DFT results

Crystal  Symmetry  Case  Method  Result  experiment
MnBaO2  #122  -  r²SCAN  theoretical density 5.65 g/cm^3; E_hull (compound itself excluded from the hull) 118 meV/atom; E_coh 5.05 eV atom⁻¹  -
BiSI  C2/m  -  r2SCAN+D4  ΔH_f -0.5 eV atom⁻¹  BiSI (Pnma): formation enthalpy -120 kJ/mol (at 298 K, by electromotive force measurements)
CoVSiO5  Cc  -  r2SCAN+U  highest magnetic moment on any atom 2.58 μ_B; magnetic polarization J 0.00 T; energy gain of the FM state over the most stable alternative spin configuration -3.6 meV per magnetic atom  -
Mn3CdO4  #166  start: r²SCAN  spin-polarised G₀W₀@r2SCAN  energy of the lowest unoccupied d state above the CBM (G0W0 from r2SCAN) 3.05 eV  -
TlAlF4  P4/mmm  -  r2SCAN+rVV10  net spin moment 0.0 μB/atom  -
delafossite-type copper tantalum nitride  -  -  r²SCAN  theoretical density 9.15 g/cm^3; E_hull (compound itself excluded from the hull) 149 meV/atom; E_coh 6.06 eV atom⁻¹  -
ferric antimonate  #18  -  r2SCAN+U  mean atomic volume 11 Å³/atom  -
hexagonal Laves phase Cr2Ta  -  -  GGA-PBE  ΔH_f -0.1 eV atom⁻¹  Cr2Ta (phase not stated): formation enthalpy -27 kJ/mol
MoTiLaBaO6  #7  -  r²SCAN  net spin moment 0.0 μB/atom  -
Ag3ReO5  R-3  -  r²SCAN  theoretical density 6.41 g/cm^3; E_hull (compound itself excluded from the hull) 157 meV/atom; E_coh 4.21 eV atom⁻¹; DOS at the Fermi level 0.10 per eV per atom  -
Ac2O2CN2  #64  -  GGA-PBE  mean atomic volume 17 Å³/atom  -
Ru4V2SiAs  #123  -  r²SCAN  highest magnetic moment on any atom 1.68 μ_B; magnetic polarization J 0.00 T; absolute value of the spin polarization at E_F 0.0 %; energy gain of the FM state over the most stable alternative spin configuration -15 meV per magnetic atom  -
Mg6Cu7Al3Si2  C2/m  -  r²SCAN  theoretical density 4.54 g/cm^3; E_hull (compound itself excluded from the hull) 32 meV/atom; E_coh 3.41 eV atom⁻¹; DOS at the Fermi level 0.21 per eV per atom  -
LuMnO3  Pnma  -  r²SCAN  theoretical E_g^dir 1.12 eV  LuMnO3 (P63cm): smallest direct gap 1.5 eV (film, direct Tauc plot)
PdMnF6  #148  -  r2SCAN+U  theoretical density 4.62 g/cm^3; E_hull (compound itself excluded from the hull) -12 meV/atom  -
CsNaMn4P4  P4/mmm  -  r²SCAN  net spin moment 0.0 μB/atom  -
Fe2Sr3O5Cl2  #139  -  r²SCAN  ΔH_f -2.5 eV atom⁻¹  -
GaCrB2O6  #148  double counting: following, kelvin: 600  PBEsol+DMFT at 600 K  magnetic-ion contribution to the states at the poorer edge of the DMFT gap (0 if there is no gap or a wide band sets it) 71 %; average long-lived magnetic moment of the Cr atoms from DMFT 3.0 μ_B  -
chalcostibite copper antimony disulphide  #62  -  r2SCAN+rVV10  theoretical E_g^dir 0.48 eV  smallest direct gap 1.6 eV (300 K, optical absorption)
InTaF6  R-3  -  r²SCAN  ΔH_f -3.1 eV atom⁻¹  -
LiZnIn2P3  I-4m2  -  r²SCAN  theoretical band gap E_g 1.2 eV  -
β-Zn2BaP2  -  -  HSE  theoretical band gap E_g 0.5 eV  -
skutterudite rhodium triantimonide  -  -  r2SCAN+rVV10  theoretical band gap E_g 0.0 eV  -
AgAuCl2F2  P21/c  -  optB86b-vdW  theoretical density 5.74 g/cm^3  -